DFT (PBEsol) run on lanthanum yttrium vanadium oxide LaYV2O8 (I-4, no. 82) finished: hole mass (harmonic mean over directions) = 2.161 m_e, shear modulus (Hill average) = 53.62 GPa, Young's modulus (Hill average) = 143.1 GPa, highest zone-centre vibration of the computed cell = 833.0 cm⁻¹, energy of mixing from YVO4 and LaVO4 in the I41/a structure = 11.20 meV/atom, Poisson's ratio (Hill average) = 0.334
DFT (PBEsol) run on Ba2CN2BrI (Cm), at 1.5 GPa finished: lowest optical phonon at the zone centre (negative if imaginary) = 58.41 cm⁻¹, mean electronic relative permittivity = 3.817, long-wavelength refractive index (mean over directions) = 1.954
DFT (PBEsol) run on AgVGe (P4/nmm) finished: density of states within about 0.2 eV of the Fermi level = 0.917 states/eV per atom, elastic constant C11 = 135.4 GPa, elastic constant C12 = 116.7 GPa, elastic constant C13 = 99.75 GPa, elastic constant C33 = 232.5 GPa, elastic constant C44 = -7.92 GPa
DFT (PBEsol) run on Cs2LiGaCl6 (P-3m1) finished: hole mass (harmonic mean over directions) = 1.941 m_e, shear modulus (Hill average) = 7.19 GPa, Young's modulus (Hill average) = 18.42 GPa, elastic constant C11 = 28.58 GPa, elastic constant C12 = 9.60 GPa
DFT (r2SCAN) run on scandium gallium nitride ScGa4N5 (I-4m2, no. 119) finished: volume = 12.0 Å³/atom
DFT (r2SCAN) run on Sr2AlTaO6 (P4/mmm) finished: volume = 12.1 Å³/atom
DFT (LDA) run on CaC2-type barium dioxide, +1.5% uniaxial strain along [110] finished: energy relative to the unstrained cell = 1.863 meV/atom, uniaxial stress, positive in tension = 2.517 GPa
r2SCAN+SOC run on Sr2CuGa intermetallic (R3m, no. 160) (remark: doubtful) finished: mean Fermi velocity = 3.043 10⁵ m/s
DFT (PBEsol) run on cadmium mercury zinc telluride CdHg2ZnTe4 (Pmm2, no. 25) finished: volume = 32.7 Å³/atom
r2SCAN+rVV10 run on hexagonal Ni3Sn, +1.6% biaxial strain in the (10-10) plane, other dimensions held finished: density of states within about 0.2 eV of the Fermi level = 0.604 states/eV per atom, energy relative to the unstrained cell = 8.478 meV/atom, mean in-plane stress, positive in tension = 6.603 GPa
DFT (r2SCAN) run on indium gallium aluminum antimonide InGa2AlSb4 (Amm2, no. 38) finished: lattice constant a = 4.420 Å, lattice constant b = 8.835 Å, lattice constant c = 12.51 Å, density = 5.222 g/cm³, mean distance to the nearest neighbour = 2.682 Å, mean distance from Sb to its 4 nearest neighbours = 2.708 Å
hybrid DFT (HSE06) run on NaAsSe2 (R3m, no. 160) finished: computed band gap = 1.04 eV; vs expt.: NaAsSe2 (Pc): band gap 1.75 eV (powder, optical absorption edge)
DFT (r2SCAN) run on TiV2C2N (C2, no. 5) finished: density = 5.680 g/cm³, mean distance to the nearest neighbour = 2.074 Å, mean distance from Ti to its 6 nearest neighbours = 2.102 Å, mean distance from V to its 6 nearest neighbours = 2.087 Å
DFT (LDA) run on aluminum gallium antimonide AlGa3Sb4 (P-43m, no. 215) (remark: doubtful: the gap is so narrow that the bands may be crossed or inverted) finished: computed band gap = 0.08 eV
SCAN run on Nb3W (Pm-3n), +2.25% shear strain between [001] and [110] finished: density of states within about 0.2 eV of the Fermi level = 1.171 states/eV per atom
DFT (r2SCAN) run on Li2AuAs (Cmcm) finished: lowest optical phonon at the zone centre (negative if imaginary) = -29.01 cm⁻¹